r²SCAN run on GaAlN2 (R-3m), at 6 GPa (remark: without LO-TO splitting) finished: top optical phonon = 737 cm-1
N12-SX run on HgZnSe2 (P-4m2, tetragonal), at 3 gigapascals finished: calculated smallest direct gap = 0.988 eV
HSE06 run on Be2CuGaSe4 (I-42m) finished: lattice constant a = 5.373 Å, lattice constant c = 10.80 Å, density = 4.977 g/cm³, mean distance to the nearest neighbour = 2.297 Å
HSE06+D3 run on silver dicyanamide (Cmcm, orthorhombic) finished: volume = 15 Å³/atom; vs measured: AgC2N3 (Pnma): volume 14.53 Å³/atom (diffraction)
r²SCAN run on Mg3ZnO4 (Pmmm, orthorhombic), at 4 gigapascals finished: mean lattice thermal conductivity at 300 K = 25.21 W/(m K), mean lattice thermal conductivity at 300 K with a single isotope of each element = 26.33 W/(m K)
HSEsol run on Ca2SF2 (P-3m1, trigonal), under +4.5% shear between [0001] and [1-100] finished: lowest optical phonon at the zone centre (negative if imaginary) = 151.5 cm⁻¹
GGA-PBEsol run on Sr2CdIn3 (Cm, monoclinic) finished: lowest optical phonon at the zone centre (negative if imaginary) = 62.06 cm⁻¹, electron-phonon coupling constant λ = 0.319, electrons' mean free path at 300 K = 7.856 nm
rVV10 run on CaHgAsCl (R-3m) finished: volume = 26 Å³/atom